DFT results

With DFT-LDA, we obtain for PTO (PbTiO₃) [#221] (lattice fixed to that of PbHfO₃) a shear modulus (VRH average) of 63.00 GPa, a Young's modulus (Voigt–Reuss–Hill average) of 155.6 GPa, a C11 of 154.6 GPa, a C12 of 69.39 GPa and a C44 of 81.91 GPa. Experimentally, unstrained PbTiO3 (P4mm) has a Young's modulus of 81 GPa (298 K). Experimentally, unstrained PbTiO3 (cubic paraelectric, Pm-3m) has a C11 of 234 GPa (783 K) and a C44 of 62 GPa (783 K).

With PET-OMat-S (machine-learned potential), we obtain for strontium aluminum tantalate (Sr₂AlTaO₆) [#123] (+2.4% shear deformation between [001] and [100]) an E_strain of 2.432 meV atom⁻¹ and a τ of 2.627 GPa.

With vdW-DF-cx, we obtain for W₄Mo₃ [#69] (remark: doubtful: it includes the strain energy of another functional's geometry) a formation energy per atom of 0.00 eV/atom.

With DFT-LDA, we obtain for ScBAs₂ [#38] a DOS within ~0.4 eV of EF of 0.254 states/eV per atom.

With GGA-PBE, we obtain for In₂CO [#227] a mass per unit volume of 7.668 g/cm3, a mean NN distance of 2.376 Å and an a-axis lattice constant of 9.629 Å.

Calculations on Ti₂NbN₃ [#164] with BLYP yield a formation energy per atom of -1.43 eV/atom.

Calculations on a nanosheet of In₃Al₂GaSe₄Te₂ (uniaxial strain εxx = +3%, x ∥ shortest lattice vector) with GGA-PBEsol yield an E_strain of 4.821 meV atom⁻¹ and a uniaxial stress (tension positive) of 1.506 N/m.

Calculations on GaSe [P63/mmc] (started as wurtzite) with DFT-LDA (remark: doubtful: it includes the strain energy of another functional's geometry) yield an E − E(P-6m2) of 240.4 meV atom⁻¹.

Calculations on Na₂H₃CO₄F [#11] with vdW-DF-cx yield an electron effective mass of 0.60 m_0.

Calculations on B1 potassium bromide (under an applied pressure of 3 GPa) with GW (G0W0@PBE) yield a calculated direct band gap of 7.344 eV. As measured, KBr (Fm-3m) at ambient pressure has a band gap of 7.4 eV.

Calculations on Mg₃S₂Te [#156] with DFT-LDA yield a mass per unit volume of 2.919 g/cm3, a mean NN distance of 2.476 Å, an a-axis lattice constant of 4.128 Å, a lattice constant c of 10.20 Å and an average nearest-neighbor distance at the 4-coordinate Mg site of 2.543 Å.

Calculations on Ga₄PAsSb₂ [#156] with GGA-PBEsol yield a cell volume per atom of 24.9 Å³/atom.